{"compound": "cubic GeNiSi", "space_group": "F-43m, #216", "method": "PET-OMat-S (machine-learned potential)", "wavenumber of the lowest-lying optical phonon at the Brillouin zone centre (negative if imaginary) [cm⁻¹]": 216.4}
{"compound": "monoclinic Ge5Se4Te", "space_group": "C2/m, #12", "method": "PET-OMat-S (machine-learned potential)", "average volume per atom [Å3/atom]": 23.7}
{"compound": "Cs2Pb2Br3I3", "space_group": "Pmm2", "method": "PET-MAD-S 1.6 (machine-learned potential)", "wavenumber of the lowest-lying optical phonon at the Brillouin zone centre (negative if imaginary) [cm⁻¹]": -26.29}
{"compound": "tetragonal CdSiSb2", "space_group": "P4/mmm, #123", "method": "MACE-MPA-0 (machine-learned potential)", "formation energy from the elements [eV per atom]": 0.31}
{"compound": "TiSSe", "system": "sheet", "method": "HSEsol", "remark": "doubtful: this k-mesh is coarse for a metal", "vacuum work function [eV]": 5.29}
{"compound": "cubic PtNi", "space_group": "Pm-3m, #221", "method": "DFT (PBE)", "density of states N(E) averaged over approximately E_F ± 0.2 eV [states/eV per atom]": 1.699}
{"compound": "cubic Cu2O", "space_group": "Pn-3m, #224", "system": "at 9 GPa", "method": "DFT (PBEsol)", "average volume per atom [Å3/atom]": 11.9, "measured": "Cu2O (Pn-3m) at ambient pressure: volume = 12.97 Å³/atom (diffraction)"}
{"compound": "orthorhombic Ta2SiS", "space_group": "Amm2, #38", "method": "DFT (PBEsol)", "mass density [g/cm^3]": 10.81, "mean nearest-neighbour distance [Å]": 2.437, "lattice constant a [Å]": 6.080, "b-axis lattice constant [Å]": 13.10, "cell length c [Å]": 4.884}